First-principles data

crystal & symmetry & system & functional & remark & result & experimental value \\
\hline
TlCu4Se3 & No. 123 & - & PBEsol & - & formation energy -0.17 eV atom⁻¹ & - \\
Pb2ZrTiO6 & No. 25 & - & PBE & - & volume 14.3 Å³/atom & - \\
PdAuSn8 & No. 21 & - & PBEsol & - & bulk modulus B0 65 GPa & - \\
SnSi4Ge5 & I-4m2 & -3.6% biaxial strain in the (001) plane, other dimensions held & PET-OMat-S (machine-learned potential) & - & strain-induced change in total energy 31.14 meV per atom; average in-plane stress (tensile positive) -6.402 GPa & - \\
V2CN & No. 123 & - & r2SCAN & - & lowest zone-centre optic mode frequency (negative when imaginary) 206.5 cm^-1 & - \\
In3GaO6 & No. 146 & biaxially strained by -1.2% in the (11-20) plane & PBEsol & doubtful & hole eff. mass (directional harmonic avg.) 1.683 m₀ & - \\
GaTe & - & free-standing 2D crystal & HSE06@PBE & - & conduction band minimum below the vacuum level 3.54 eV & - \\
Co3NiGe4 & No. 146 & biaxially strained by -0.8% in the (0001) plane & BLYP & doubtful: the k-mesh, or the interpolation on it, may be too coarse & density of electronic states g(E) within roughly 0.2 eV on either side of the Fermi level 0.482 states/eV per atom & - \\
CdPbTe2 & P3m1 & - & MACE-MPA-0 (machine-learned potential) & doubtful: the cell is unstable against strain in DFT & elastic stiffness coefficient c11 35.66 GPa; elastic stiffness coefficient c12 19.65 GPa; elastic stiffness coefficient c13 22.29 GPa; elastic stiffness coefficient c33 43.58 GPa; elastic stiffness coefficient c44 -1.03 GPa & - \\
Mg2ScGa3O8 & No. 8 & biaxially strained by +0.75% in the (001) plane & PBE & - & volume 11.4 Å³/atom & - \\
AlWN2 & No. 166 & - & LDA & - & density of electronic states g(E) within roughly 0.2 eV on either side of the Fermi level 0.247 states/eV per atom; average band velocity magnitude at EF 6.863 10⁵ m/s & - \\
SrPbNb2O6 & No. 123 & ε_[001] = -2%, uniaxial & PET-MAD-S 1.6 (machine-learned potential) & - & volume 13.1 Å³/atom & - \\
Ba2FeMoSe6 & No. 87 & at 4.5 gigapascals & LDA & doubtful & magnetic moment per atom 0.18 μB per atom & - \\
Pt2CdSe3 & No. 164 & - & PET-OMat-S (machine-learned potential) & - & volume 21.8 Å³/atom & - \\
Ta2MoO8 & Cmmm & - & PBEsol & doubtful & density of electronic states g(E) within roughly 0.4 eV on either side of the Fermi level 0.057 states/eV per atom & - \\
Fe5B2Si & No. 140 & biaxially strained by -2.4% in the (001) plane & PBE & - & density of electronic states g(E) within roughly 0.4 eV on either side of the Fermi level 0.832 states/eV per atom; spin polarization near the Fermi level -40.39 %; largest local spin magnetic moment μ_spin 1.947 μ_B; average in-plane stress (tensile positive) -8.291 GPa & - \\
TaMo & Cmmm & - & PBE & - & formation energy -0.10 eV atom⁻¹ & - \\
Si3N2P2 & No. 11 & using the Ge3N2P2 cell parameters & PET-OMat-S (machine-learned potential) & - & lowest zone-centre optic mode frequency (negative when imaginary) 100.4 cm^-1 & - \\
VCoSi & No. 216 & - & r2SCAN & doubtful & hole eff. mass (directional harmonic avg.) 0.720 m₀ & - \\
Rb2PtC2 & No. 164 & - & r2SCAN & - & mass per unit volume 4.920 g/cm^3; average distance from each atom to its closest neighbor 2.165 Å; length of lattice vector a 5.405 Å; unit-cell edge length c 5.203 Å; average of the 9 shortest interatomic distances from the Rb site 3.399 Å & a = 5.369, c = 5.224 Å (diffraction) \\
MnZnSe2 & No. 156 & -2.4% (11-20) biaxial strain, out-of-plane dimension fixed & BLYP & - & magnetic moment per atom 1.25 μB per atom & - \\
FePtPdNi & No. 47 & biaxially strained by -3.6% in the (001) plane & rSCAN & - & magnetic moment per atom 1.26 μB per atom & - \\
Ge3SiO8 & No. 10 & +2.4% (010) biaxial strain, out-of-plane dimension fixed & GW (G0W0 from PBE) & - & calculated E_gap 3.68 eV & - \\
Sc3InAl2N6 & No. 99 & biaxially strained by +0.8% in the (001) plane & PBE & without LO-TO splitting & maximum zone-center phonon frequency (no LO-TO splitting) 794 cm^-1 & - \\
Al4TeSe2S & No. 156 & - & PET-OMAD-S+D3(BJ) (machine-learned potential) & without LO-TO splitting & maximum zone-center phonon frequency (no LO-TO splitting) 458 cm^-1 & - \\
Ag3Cu3Sn2 & No. 25 & biaxially strained by +1.5% in the (100) plane & PBEsol & - & density of electronic states g(E) within roughly 0.2 eV on either side of the Fermi level 0.283 states/eV per atom; average in-plane stress (tensile positive) 1.856 GPa & - \\
TiWNiCu & P4mm & - & PBEsol & - & volume 13.3 Å³/atom & - \\
NbSiBi & No. 129 & - & r2SCAN & - & bulk modulus B0 119 GPa & - \\
SnGe2O6 & C222 & on the lattice of SnSi2O6 & r2SCAN & - & calculated minimum direct energy gap 3.568 eV & - \\
BaCaSb4 & No. 6 & biaxially strained by -1% in the (100) plane & PW91 & - & calculated E_gap 0.00 eV & - \\
MoAs2 & No. 139 & - & LDA & - & density of electronic states g(E) within roughly 0.2 eV on either side of the Fermi level 0.688 states/eV per atom; average band velocity magnitude at EF 5.421 10⁵ m/s & - \\
ZrRu6Si6 & P6/mmm & - & PBEsol & - & formation energy -0.47 eV atom⁻¹ & - \\